First-principles data

| compound | symmetry | case | functional | remark | result | experiment |
|---|---|---|---|---|---|---|
| RhTe<sub>6</sub>Cl<sub>3</sub> | #167 | Se<sub>Cl</sub>, 1-in-12 replacement | r2SCAN+D3(BJ)-ATM | - | computed widest gap near the Fermi level 1.258 eV; computed gap between filled and empty levels 0.000 eV | - |
| VPd5 | Cmmm | (100) surface, 5.8 Å film | optPBE-vdW | - | net moment 0.20 μB per atom | - |
| TiTaNb<sub>6</sub> | #38 | neutral H<sub>i</sub>, relative to the pure elements, supercell of 32 atoms | OFR2 | doubtful: it includes the strain energy of another functional's geometry | defect formation energy -0.56 eV | - |
| Cu<sub>4</sub>Zn<sub>4</sub>Al | #139 | (100) surface plane, 7.8 Å thick | PBEsol | - | surface energy 1.47 J/m² | - |
| In<sub>3</sub>Ga<sub>3</sub>As<sub>4</sub>Sb<sub>2</sub> | #6 | Se<sub>As</sub> (site 4 of 4), 1-in-8 replacement | MACE-MPA-0 (machine-learned potential) | - | substitution energy -0.08 eV | - |
| CaNiGe | P4/nmm | (100) surface, 6.2 Å film | HSE06 | - | computed band gap 0.00 eV | - |
| Ti<sub>2</sub>IrRh<sub>5</sub> | #139 | - | LDA | doubtful: it includes the strain energy of another functional's geometry | energy of formation -0.66 eV per atom | - |
| Gd2Pd4SiGe3 | Amm2 | - | HSE06 | - | density of states within about 0.4 eV of the Fermi level 0.379 states/eV per atom; spin polarisation near the Fermi level -6.40 %; largest spin moment on one atom 7.133 μB; energy of mixing from GdPd2Si2 and GdPd2Ge2 in the I4/mmm structure -1.687 meV/atom | - |
| BaPt<sub>2</sub>Zn<sub>2</sub> | #139 | La<sub>Ba</sub>, 1-in-5 replacement | r2SCAN | - | density of states within about 0.4 eV of the Fermi level 0.375 states/eV per atom | - |
| Co<sub>3</sub>CuAl<sub>2</sub> | #99 | (110) surface plane, 7.9 Å thick | r2SCAN+rVV10 | - | net moment 0.80 μB per atom | - |
| HfK2O6Ta | Fm-3m | Rb on the K site, 1 in 8 | LDA | - | density of states within about 0.4 eV of the Fermi level 0.484 states/eV per atom | - |
| Li3SbNi2O6 | C2/m | - | r2SCAN0 | - | computed widest gap near the Fermi level 5.701 eV; computed gap between filled and empty levels 5.701 eV; largest spin moment on one atom 1.764 μB | ordered moment 1.62 μB (for Ni, low-temperature neutron powder diffraction) |
| Zr<sub>3</sub>TiSb<sub>2</sub>As<sub>2</sub> | #156 | neutral Ti<sub>Sb</sub> (next to 3 Ti and 3 Zr), relative to the pure elements, supercell of 32 atoms | optB88-vdW | doubtful: it includes the strain energy of another functional's geometry | defect formation energy 3.55 eV | - |
| ScAgCrWO8 | I-4m2 | - | PET-MAD-S 1.6 (machine-learned potential) | - | energy of mixing from ScAgCr2O8 and ScAgW2O8 in the I-4m2 structure 33.39 meV/atom | - |
| ZnO | Pnma | - | PBEsol | - | computed band gap 0.76 eV | ZnO (wurtzite, P63mc): band gap 3.4 eV (300 K) |
| Y<sub>2</sub>PtTe | #166 | (11-20) surface plane, 8.2 Å thick | r2SCAN | - | surface energy 0.96 J/m² | - |
| CrB-type zirconium monosilicide | - | Pt<sub>Si</sub>, 1-in-12 replacement | SevenNet-0 (machine-learned potential) | - | substitution energy -0.23 eV | - |
| BaMgS2 | Pnma | (001) surface, 20.7 Å film | HSE06 | - | ionization potential 6.39 eV | - |
| Sc<sub>2</sub>Ir<sub>3</sub>Ga | #164 | (10-10) surface plane, 7.6 Å thick | rev-vdW-DF2 | - | density of states within about 0.2 eV of the Fermi level 0.593 states/eV per atom | - |
| InGaAlP<sub>3</sub> | #9 | (010) surface plane, 11.9 Å thick | r2SCAN | - | electron affinity 3.93 eV | - |
| Pd<sub>5</sub>Sn | #65 | (100) surface plane, 8.0 Å thick | HISS | - | computed band gap 0.00 eV | - |
| VPt<sub>2</sub>Se<sub>4</sub>Te<sub>2</sub> | #12 | neutral vanadium antisite on the Te site, 27 atoms/cell | r2SCAN+D3(BJ) | - | mean outward shift of the defect site's first shell of neighbours -0.316 Å; largest shift of a host atom 0.475 Å | - |
| double perovskite Ba<sub>2</sub>NiOsO<sub>6</sub> | - | S<sub>O</sub>, 1-in-24 replacement | LDA | - | density of states within about 0.4 eV of the Fermi level 0.697 states/eV per atom; spin polarisation near the Fermi level 0.38 %; net spin moment of the cell 11.72 μB; largest spin moment on one atom 1.436 μB | - |
| KSnH | #40 | (100) surface plane, 7.0 Å thick | sX-LDA | - | computed smallest direct gap 1.416 eV | - |